formula; space group; case; functional; remark; result; observed
CoPd; P-6m2; [11-20] axis strained uniaxially by +1.2%; PBEsol; -; mean strain normal to the load axis -0.367 %; -
RuSn2; I4/mcm; -; r²SCAN; -; density of states N(E) averaged over approximately E_F ± 0.2 eV 0.601 states/eV per atom; -
SrSbSe2F; P4/nmm; +2.4% biaxial strain parallel to (001); r2SCAN+D3(BJ); -; average volume per atom 24.5 Å3/atom; -
InTaCl8; P2; -; PBEsol; doubtful: it includes the strain energy of another functional's geometry; formation enthalpy -1.37 eV/atom; -
Cu4ICl3; P-43m; -1% biaxial strain parallel to (111); PBEsol; -; "harmonic mean of the directional hole effective masses 0.590 m_e; total energy per atom referenced to zero strain 1.084 meV/atom; avg. in-plane stress (+ = tension) -0.739 GPa"; -
MgZn3Te4; Amm2; -; HSE06; -; calculated E_g^dir 2.154 eV; MgZn3Te4 (alloy, F-43m): band gap = 2.4 eV (UV-vis-NIR transmittance)
Hg3Zn3S5Se; P3m1; +2% biaxial strain in the (0001) plane; HSE06; -; calculated VBM–CBM gap 0.72 eV; -
LiY3Pd2Zn2; R-3m; -; SevenNet-0 (machine-learned potential); -; average volume per atom 22.4 Å3/atom; -
In2Ga2AlAs5; R3m; R3m atomic arrangement with 14% mixed pairs; revPBE+D3(BJ); doubtful: it includes the strain energy of another functional's geometry; energy difference ΔE with respect to the R3m arrangement having 43% dissimilar-atom pairs -0.949 meV/atom; -
InSn; P63/mmc; -; PBE; -; "ρ 6.442 g/cc; mean nearest-neighbor separation 3.123 angstrom; cell length a 4.601 angstrom; c 6.566 angstrom; ⟨d⟩ from the In site to its 8 NNs 3.163 angstrom"; -
ZrTiTa2Si4; Pmm2; at the lattice parameters of ZrTiV2Si4; PBE; -; density of states N(E) averaged over approximately E_F ± 0.2 eV 0.452 states/eV per atom; -
GdScAlN3; Imm2; -; PET-OMat-S+D3(BJ) (machine-learned potential); -; lowest zone-centre optic mode frequency (negative when imaginary) -238.5 cm⁻¹; -
WMo3O12; Pm; +1.5% biaxial strain parallel to (001); PBE; -; conduction-band effective mass 1.08 m_e; -
rhodochrosite (manganese carbonate); -; -; HSEsol; -; "calculated E_g^dir 5.462 eV; highest spin magnetic moment among all atomic sites 4.613 Bohr magnetons"; ordered moment = 5 μB (calcite, for Mn)
NaLiAs2Se4; Cm; [010] axis strained uniaxially by -2%; PBEsol; -; average volume per atom 22.2 Å3/atom; -
CsCl-type RuTi; -; -; LDA; -; average volume per atom 13.8 Å3/atom; volume = 14.47 Å³/atom (diffraction)
WSTe; -; sheet, both in-plane lattice constants changed by -1%; PET-MAD-S 1.6+D3(BJ) (machine-learned potential); -; lowest zone-centre optic mode frequency (negative when imaginary) 151.8 cm⁻¹; -
PdAuAgSn; R-3m; -; PBE; -; average volume per atom 18.4 Å3/atom; -
CdZn3Te4; R3m; -; PBE; -; "ρ 5.449 g/cc; mean nearest-neighbor separation 2.696 angstrom; cell length a 4.445 angstrom; c 43.75 angstrom; ⟨d⟩ from the Te site to its 4 NNs 2.728 angstrom"; -
TaOTe; Pmn21; 5 GPa; PBE; -; calculated VBM–CBM gap 0.00 eV; -
SiBC; P-6m2; at the lattice parameters of GaBC; LDA; -; "density of states N(E) averaged over approximately E_F ± 0.2 eV 0.283 states/eV per atom; average v_F 10.00 10⁵ m/s"; -
Ti2V2Mn2FeCo; P4mm; [001] axis strained uniaxially by -1%; PBEsol; -; mean strain normal to the load axis 0.248 %; -
ZnGeN2 (zinc germanium nitride); R3m; [0001] axis strained uniaxially by +2%; PET-OMAD-S+D3(BJ) (machine-learned potential); -; lowest zone-centre optic mode frequency (negative when imaginary) 111.7 cm⁻¹; -
GaPSe4; I-4; -3.6% biaxial strain in the (001) plane; GLLB-SC; -; calculated VBM–CBM gap 2.59 eV; -